First-principles data

## TiHfS$_{2}$Se$_{2}$ [C2], lattice parameters set to HfSnS$_{2}$Se$_{2}$ values
PET-OMat-S (machine-learned potential) results
remark: without LO-TO splitting
highest optical phonon frequency at Γ: 383 cm^-1

## Ge3Si2C [P3m1]
GFN1-xTB (tight binding) results
remark: without LO-TO splitting
highest optical phonon frequency at Γ: 522 cm^-1

## Al4P3As [Amm2], +2.4% uniaxial strain along [010]
GGA-PBEsol results
remark: without LO-TO splitting
highest optical phonon frequency at Γ: 423 cm^-1

## Zn$_{3}$Au [R$\bar{3}$m]
PET-OMAD-S (machine-learned potential) results
remark: without LO-TO splitting
highest optical phonon frequency at Γ: 197 cm^-1

## rock-salt CaSe
DFT-LDA results
remark: without LO-TO splitting
highest optical phonon frequency at Γ: 192 cm^-1
experimental value: highest zone-centre phonon = 168 cm⁻¹ (single crystal, infrared reflection)

## SbSe$_{3}$ [P4/mmm]
PBE+D3(BJ) results
remark: without LO-TO splitting
highest optical phonon frequency at Γ: 123 cm^-1

## hexagonal CdS
PBE+D3(BJ) results
remark: without LO-TO splitting
highest optical phonon frequency at Γ: 292 cm^-1
experimental value: CdS (F-43m): highest zone-centre phonon = 246 cm⁻¹ (film, 4.1 nm, 100 K, in situ resonant Raman)

## hcp Al
PET-OMat-S (machine-learned potential) results
remark: without LO-TO splitting
highest optical phonon frequency at Γ: 286 cm^-1

## YSeH [P-6m2]
GGA-PBEsol results
remark: without LO-TO splitting
highest optical phonon frequency at Γ: 1117 cm^-1

## Mo3InTe3 [P63/m], +1% uniaxial strain along [11-20]
PET-OMAD-S (machine-learned potential) results
remark: without LO-TO splitting
highest optical phonon frequency at Γ: 267 cm^-1

## B2 AlPd [Pm-3m], +0.8% uniaxial strain along [110]
PET-OMAD-S (machine-learned potential) results
remark: without LO-TO splitting
highest optical phonon frequency at Γ: 240 cm^-1

## Ge$_{3}$C [P3m1]
GGA-PBE results
remark: without LO-TO splitting
highest optical phonon frequency at Γ: 595 cm^-1

## Pb2ZrTiO6 [Pmm2]
SevenNet-l3i5+D3(BJ) (machine-learned potential) results
remark: without LO-TO splitting
highest optical phonon frequency at Γ: 701 cm^-1

## BiSbCl$_{3}$I$_{3}$ [P3]
PBE+D3(BJ) results
remark: without LO-TO splitting
highest optical phonon frequency at Γ: 205 cm^-1

## SnPbS2 [P4/mmm]
GGA-PBE results
remark: without LO-TO splitting
highest optical phonon frequency at Γ: 130 cm^-1

## Sn$_{3}$Se$_{2}$Te [P$\bar{3}$m1]
PET-OMat-S (machine-learned potential) results
remark: without LO-TO splitting
highest optical phonon frequency at Γ: 152 cm^-1